Computed values

Formula	Symmetry	Functional	Mean atomic volume [Å^3/atom]	measured
orthorhombic DyGa	Cmcm	r2SCAN+rVV10	23.3	volume 24.02 Å³/atom (diffraction)
BaAu2SnS4	C2221	r2SCAN+rVV10	25.2	-
Mn2VGe	F-43m	r2SCAN	14.3	-
orthorhombic ScNbSi	Pnma	r2SCAN	18.3	-
orthorhombic Ca5Zr3F22	P2_12_12	r2SCAN	12.2	volume 12.21 Å³/atom (296 K, diffraction)
monoclinic YScSi2O7	C2	r2SCAN	12.2	-
rhombohedral Mg2ZnWO6	R3	HSE06	10.7	-
orthorhombic Rb2Pt(CN)4	Imma	r2SCAN+rVV10	20.3	volume 21.08 Å³/atom (diffraction)
tetragonal MnPd5Si	P4/mmm	r2SCAN	15.0	-
orthorhombic Ti5Co	Cmcm	r2SCAN	15.9	-
triclinic Fe4Al3Si	P-1	r2SCAN	13.2	-
tetragonal AgCd2GaS4	I-42m	r2SCAN+rVV10	23.1	AgCd2GaS4 (Pmn21): volume 23.30 Å³/atom (293 K, diffraction)
tetragonal LiRhSn4	I4/mcm	r2SCAN	20.9	volume 20.55 Å³/atom (diffraction)
monoclinic CaBi4O9	P2/c	r2SCAN	14.7	-
rhombohedral Pd4Au3	R-3m	r2SCAN	16.1	-
KSbO3-type La3Ir3O11	-	r2SCAN	12.6	volume 12.60 Å³/atom (diffraction)